crystal; symmetry; system; method; remark; result; experimental value
trigonal PbSr₂Se₃; No. 164; -; r2SCAN; -; volume per atom 30.6 Å³/atom; -
Rb4CdP2; R-3m; -; HSEsol; -; "calculated minimum vertical band gap 1.443 eV; direction-averaged hole mass m_h (harmonic mean) 1.881 m_e"; -
tetragonal RhVZr₂; No. 123; on the lattice of Ta2VRh; PET-OMat-S (machine-learned potential); -; lowest zone-center optical phonon frequency (negative if imaginary) 125.6 cm^-1; -
trigonal BiSrRbBr₆; No. 149; -; CAM-B3LYP; -; "calculated minimum vertical band gap 7.137 eV; G_Hill 4.15 GPa; E_Hill 10.91 GPa; elastic stiffness c11 21.38 GPa; elastic stiffness c12 11.89 GPa; elastic stiffness c13 6.57 GPa"; -
tetragonal Cr₂AgScO₈; No. 119; at 7.5 GPa; r2SCAN; -; volume per atom 11.6 Å³/atom; -
rhombohedral Al₂B₃P₄As; No. 160; -; TASK; -; conduction-band effective mass 0.38 m_e; -
Sr3Sb2O8; R-3m; -; HISS+SOC; without LO-TO splitting; highest-frequency Γ mode without LO–TO splitting 867 cm^-1; -
L12 Ir₃Ta; No. 221; -; PBEsol; -; "electronic DOS in a window of about ±0.2 eV centered on the Fermi energy 0.361 states/eV per atom; mean carrier speed at the Fermi energy 6.129 10⁵ m/s"; -
VTl2F4; I4/mmm; -; r2SCAN; without LO-TO splitting; highest-frequency Γ mode without LO–TO splitting 462 cm^-1; -
rhombohedral TlAsSe₂; No. 160; -; vdW-DF3-opt1; -; volume per atom 25.3 Å³/atom; TlAsSe2 (P21/c): volume = 27.29 Å³/atom (293 K, diffraction)
orthorhombic Ni₂Sc₂Si; No. 71; -; HSE12s; -; "electronic DOS in a window of about ±0.2 eV centered on the Fermi energy 0.483 states/eV per atom; G_Hill 45.29 GPa; E_Hill 121.9 GPa; isotropic Poisson ratio (VRH) 0.346; longitudinal sound velocity v_l (polycrystalline) 6.105 km s⁻¹; transverse sound velocity v_t of the polycrystalline aggregate 2.966 km s⁻¹"; -
tetragonal RbCsTeF₄Br₂; No. 119; -; r2SCAN; -; volume per atom 29.7 Å³/atom; -
tetragonal Mg₄As₂O; No. 139; -; HSE06; -; volume per atom 16.5 Å³/atom; -
trigonal Mg₂SeTe; No. 156; +2.25% shear strain between [0001] and [1-100]; PET-MAD-S 1.6 (machine-learned potential); -; "elastic strain energy 0.516 meV/atom; shearing stress (τ) 0.255 GPa"; -
rhombohedral Fe₂BiLaO₆; No. 155; -; AM05+U; -; volume per atom 11.8 Å³/atom; -
tetragonal Pb₂SeTe; No. 129; +0.8% biaxial strain in the (001) plane; SOGGA; without LO-TO splitting; highest-frequency Γ mode without LO–TO splitting 124 cm^-1; -
Ba4AsBr2Cl3; Imm2; -; PBEsol; -; conduction-band effective mass 0.49 m_e; -
tetragonal Pt₂Mn₃; No. 123; -1% uniaxial strain along [100]; PBEsol; "not the ground state; doubtful"; "unit-cell edge length c 17.34 Å; mass density 13.60 g/cm^3; average nearest-neighbor distance 2.606 Å; minimum first-shell distance around Pt 2.652 Å; maximum distance from Pt to its first-shell neighbors 2.806 Å; mean transverse strain ε_trans 0.297 %"; -
ferroelectric LiNbO3; R3c; +0.5% biaxial strain in the (0001) plane; PBEsol; -; volume per atom 10.6 Å³/atom; unstrained LiNbO3 (R3c): volume = 10.62 Å³/atom (293 K, diffraction)
BC8 Si; -; -3% biaxial strain in the (001) plane, other dimensions held; PET-OMat-S (machine-learned potential); -; "elastic strain energy 22.51 meV/atom; half-trace of the in-plane stress tensor (compression negative) -6.918 GPa"; -
orthorhombic Pd₂W; No. 71; -; LDA; -; K_0 290 GPa; -
trigonal BiBaKI₆; No. 149; -; MACE-MPA-0 (machine-learned potential); -; heat of formation -1.29 eV atom⁻¹; -
hexagonal ScRbPH; No. 186; -; r2SCAN; -; "mass density 2.580 g/cm^3; average nearest-neighbor distance 2.311 Å; unit cell dimension a 4.265 Å; unit-cell edge length c 13.27 Å; mean radius of the first coordination shell around the scandium site 1.932 Å"; -
tetragonal K₂Fr₂OBr₂; No. 139; -; r2SCAN; -; "lowest zone-center optical phonon frequency (negative if imaginary) 27.83 cm^-1; mean high-frequency relative permittivity 2.881; isotropically averaged refractive index n(λ → ∞) 1.697"; -
trigonal SnTiS₄; No. 164; +2.25% biaxial strain in the (0001) plane, other dimensions held; TASK; -; calculated minimum vertical band gap 0.945 eV; -
hexagonal Ta₂Sr₄O₉; No. 176; -; MACE-MPA-0 (machine-learned potential); -; volume per atom 16.2 Å³/atom; -
BeHg3S4; P-43m; -; vdW-DF3-opt2; -; volume per atom 22.6 Å³/atom; -
tetragonal Mg₂Si; No. 129; -; LAK; -; electronic DOS in a window of about ±0.2 eV centered on the Fermi energy 0.242 states/eV per atom; -
trigonal AlWZrC; No. 164; -; LDA; -; electronic DOS in a window of about ±0.2 eV centered on the Fermi energy 0.357 states/eV per atom; -
cubic Cu₇Te; No. 225; -; GFN1-xTB (tight binding); -; "G_Hill 9.57 GPa; E_Hill 27.81 GPa; elastic stiffness c11 100.4 GPa; elastic stiffness c12 96.09 GPa; elastic stiffness c44 22.61 GPa; isotropic Poisson ratio (VRH) 0.453"; -
orthorhombic HfTi₃; No. 38; -; r2SCAN; -; "electronic DOS in a window of about ±0.2 eV centered on the Fermi energy 0.887 states/eV per atom; mean carrier speed at the Fermi energy 2.957 10⁵ m/s; direction-averaged Drude plasma frequency 3.642 eV; mean ρ_0 × λ over crystal directions 13.84 10⁻¹⁶ Ω m²"; -
orthorhombic LuLaO₃; No. 62; -1% biaxial strain in the (001) plane; PBEsol; -; "lowest zone-center optical phonon frequency (negative if imaginary) 70.27 cm^-1; mean high-frequency relative permittivity 4.800; isotropically averaged refractive index n(λ → ∞) 2.191"; -